First-principles data

Al₃AsSb₂ (space group P3m1), at 2 GPa | DFT (r2SCAN) | lattice constant a: 4.212 Å | cell length c: 10.33 Å | density ρ: 4.181 g/cm^3 | mean nearest-neighbour (NN) spacing: 2.542 Å | shortest center-to-vertex distance in the As coordination polyhedron: 2.444 Å | longest As bond length in the first coordination shell: 2.532 Å
HfGaAl2 (space group Fmmm) | DFT (r2SCAN) | lattice constant a: 5.491 Å | b-axis length: 5.497 Å | cell length c: 9.015 Å | density ρ: 7.376 g/cm^3 | mean nearest-neighbour (NN) spacing: 2.745 Å | mean nearest-neighbour (NN) distance of hafnium for a coordination number of 12: 2.899 Å
Y₂PtGa (space group Amm2) | DFT (r2SCAN) | lattice constant a: 4.395 Å | b-axis length: 3.807 Å | cell length c: 10.91 Å | density ρ: 8.049 g/cm^3 | mean nearest-neighbour (NN) spacing: 2.876 Å | mean nearest-neighbour (NN) distance of gallium for a coordination number of 2: 2.762 Å
ordered Ba₀.₅Ca₀.₅AuP (space group C2/m) | DFT (r2SCAN) | lattice constant a: 7.523 Å | b-axis length: 4.343 Å | cell length c: 8.496 Å | density ρ: 7.578 g/cm^3 | mean nearest-neighbour (NN) spacing: 2.760 Å | mean nearest-neighbour (NN) distance of phosphorus for a coordination number of 3: 2.509 Å
ZrTa₂Ru (space group P4mm) | DFT (r2SCAN) | lattice constant a: 3.215 Å | cell length c: 6.878 Å | density ρ: 12.94 g/cm^3 | mean nearest-neighbour (NN) spacing: 2.798 Å
zinc-blende SiGe (space group F-43m), +3.6% biaxial strain in the (111) plane | DFT (r2SCAN) | lattice constant a: 5.657 Å | density ρ: 3.701 g/cm^3 | mean nearest-neighbour (NN) spacing: 2.406 Å | shortest center-to-vertex distance in the Ge coordination polyhedron: 2.406 Å | longest Ge bond length in the first coordination shell: 2.464 Å | ε⊥ (normal to the (111) plane): -1.157 %
calcium hexafluoroplumbate (CaPbF₆) (space group Fm3̄m), at 2 GPa | DFT (r2SCAN) | lattice constant a: 8.530 Å | density ρ: 3.867 g/cm^3 | mean nearest-neighbour (NN) spacing: 2.074 Å | shortest center-to-vertex distance in the F coordination polyhedron: 2.055 Å | longest F bond length in the first coordination shell: 2.210 Å | volume change: -3.168 % [lab value: CaPbF6 (Fm-3m) at ambient pressure: a = 8.476 Å (diffraction)]
Zn₂GaPN₄ (space group I4̄) | hybrid DFT (HSE06) | lattice constant a: 4.479 Å | cell length c: 8.474 Å | density ρ: 5.617 g/cm^3 | mean nearest-neighbour (NN) spacing: 1.786 Å | shortest center-to-vertex distance in the Ga coordination polyhedron: 1.930 Å | longest Ga bond length in the first coordination shell: 1.930 Å